Formula & Space group & Case & Functional & Computed band-gap energy [eV] & experimental value \\
\hline
TlTaOBr4 & C2 & - & rev-vdW-DF2 & 1.4 & - \\
potassium lutetium oxide KLuO2 & R-3m, no. 166 & (11-20) facet, 8.4 Å film & HSE06 & 3.2 & - \\
As2In3P & P-3m1, no. 164 & (10-10) facet, 6.8 Å film & HSE06 & 0.0 & bulk As2In3P (alloy, F-43m): band gap 0.7 eV (0 K, transmission edge and photoluminescence) \\
intermetallic Ru2Sn3Pb & Fmm2, no. 42 & - & HSE06 & 0.0 & - \\
Ca4Pt3 & R-3m & (10-11) surface, 8.3 Å film & PBEsol & 0.0 & - \\
Cl2F4Rb2W & C2/m, no. 12 & (0 1 0) facet, 12.3 Å film & r²SCAN & 0.0 & - \\
low cristobalite (O2Si) & - & (1 0 1) facet, 12.3 Å film & r²SCAN & 6.4 & bulk O2Si (amorphous, fused silica): band gap 8.7 eV \\
perovskite F3FeNa & - & - & HSE06 & 3.3 & - \\
scandium molybdenum nitride Sc5MoN6 & C2/m, no. 12 & (0 1 0) facet, 14.0 Å film & HSE12s & 0.0 & - \\
AsC2PTi4 & P-6m2, no. 187 & - & v2-sregTM & 0.0 & - \\
intermetallic Au3In2Sn & - & (010)-oriented slab, about 8 Å thick (on the ordered crystal's own axes) & HSE06 & 0.0 & - \\
intermetallic LaPd2Au & Pmma, no. 51 & (0 0 1) facet, 20.5 Å film & HISS & 0.0 & - \\
RhS3Sb & P21/m, no. 11 & 2D slab, 1 layer & HISS & 1.4 & - \\
ordered YAs0.2Sb0.8 & I4/mmm, no. 139 & (1 0 0) facet, 6.4 Å film & PBEsol & 0.0 & - \\
hafnium tantalum nitride HfTa2N & P4/nmm, no. 129 & (1 0 0) facet, 4.9 Å film & PBEsol & 0.0 & - \\
T-O4TaY & - & - & MN12-SX & 6.2 & O4TaY (phase not stated): optical gap 5.2 eV (luminescence excitation spectrum) \\